crystal, symmetry, case, method, remark, result, measured
BaCaO6RaSe, F-43m, -, PET-MAD-S 1.6 (machine-learned potential), -, longitudinal acoustic velocity (polycrystalline average) 5.739 km s⁻¹; aggregate shear-wave velocity VS 3.439 km s⁻¹; θD from elastic constants 470.2 K, -
HgTe, Pmmn, -, DFT-PBEsol, -, volume per atom 37.4 Å³ per atom, HgTe (F-43m): volume = 33.50 Å³/atom (diffraction)
Br3HgLi, C2/m, "under biaxial strain of +1% in the (001) plane, other dimensions fixed", HSE06+D3(BJ), -, calculated band-gap energy 3.03 eV, -
hexagonal CW, -, (11-20) in-plane biaxial strain of -1.5%, DFT-PBEsol, -, min. optical phonon freq. at Γ (imag. as negative) 628.4 cm⁻¹, -
AuSn2, R-3m, +1.5% [11-20]/[0001] shear strain, optB88-vdW, -, density of states N(E) averaged over approximately EF ± 0.2 eV 0.535 states/eV per atom; avg. Fermi velocity vF 9.030 10⁵ m/s; elastic strain energy -0.029 meV atom⁻¹; tangential stress 0.063 GPa, -
half-Heusler CoGeV, -, -, DFT-PBEsol, doubtful, mean electronic dielectric constant ε∞ 28.41; directionally averaged long-wavelength refractive index 5.330, -
IrCu8, I4/mmm, "+1.5% uniaxial strain along [110], other dimensions held", DFT-PBEsol, -, min. optical phonon freq. at Γ (imag. as negative) 122.9 cm⁻¹, -
Co2SbAsO2, P21, -, DFT-PBEsol, -, formation energy -0.61 eV per atom, -
ZrMn2As2, I4/mmm, -, DFT-PBEsol, -, bulk elastic modulus 140 GPa, -
Ba4BiOP, I4mm, +1.5% [100]/[001] shear strain, hybrid DFT (HSE06), -, calculated smallest direct gap 1.119 eV; elastic strain energy 0.414 meV atom⁻¹; tangential stress 0.252 GPa, -
PSc4Se3, Pm-3m, (111) in-plane biaxial strain of -1%, hybrid DFT (HSE06), -, calculated band-gap energy 0.00 eV, -
CsF6Os, R-3m, +3.6% [1-100]/[11-20] shear strain, DFT-PBEsol, -, min. optical phonon freq. at Γ (imag. as negative) -28.69 cm⁻¹, -
MgTe, P42/mnm, at 1.5 GPa, DFT-PBEsol, -, volume per atom 33.3 Å³ per atom, MgTe (P63mc) at ambient pressure: volume = 33.00 Å³/atom (diffraction)
Ag3RbTe2, P-3m1, -, DFT (LDA), doubtful: it relaxed to a cell whose proportions differ from the given one's by over 8%, bulk elastic modulus 22 GPa, -
Rb2TiBr4Cl2, I4/mmm, -, DFT-PBEsol, -, volume per atom 30.0 Å³ per atom, -
HfN3NbTi, I4mm, -, hybrid DFT (HSE06), doubtful: it includes the strain energy of another functional's geometry, formation energy -1.55 eV per atom, -
Bi4As2Se3O, Cm, -, DFT-PBEsol, -, bulk elastic modulus 36 GPa, -
KTlCu4Nb2S8, Pm, +2% biaxial strain in the (100) plane, DD-RSH-CAM+SOC, -, calculated smallest direct gap 3.112 eV, -
Au5Sn, R32, -, DFT (r2SCAN), -, min. optical phonon freq. at Γ (imag. as negative) 33.77 cm⁻¹, -
BaHfSb2, R-3m, lattice parameters set to BaHfAs2 values, PET-OMat-S (machine-learned potential), -, min. optical phonon freq. at Γ (imag. as negative) 109.9 cm⁻¹, -
GaSiSrZn2, I4mm, "+2.4% [100] uniaxial strain, lateral dimensions fixed", DFT (r2SCAN), -, "density of states N(E) averaged over approximately EF ± 0.2 eV 0.243 states/eV per atom; elastic strain energy 4.067 meV atom⁻¹; uniaxial stress (+ tensile, − compressive) 2.797 GPa", -
Au2LaPd3, P6/mmm, lattice parameters set to SrPd3Au2 values, DFT (r2SCAN), -, density of states N(E) averaged over approximately EF ± 0.2 eV 0.358 states/eV per atom; direction-averaged Drude plasma frequency 4.205 eV; free-carrier plasma energy in the ab plane 3.094 eV; Drude ħω_p (c-axis component) 5.823 eV; mean ρ0 × λ over crystal directions 17.59 10⁻¹⁶ Ω m²; resistivity–mean free path product in the basal plane 25.89 10⁻¹⁶ Ω m², -
HfPt3S8, P-3m1, (0001) in-plane biaxial strain of +1.5%, DFT-PBEsol, -, calculated smallest direct gap 0.895 eV, -
LaAlSeS, Pm, -, AM05, "doubtful: the k-points may have missed a band edge, or a crossing of bands", calculated band-gap energy 1.06 eV, -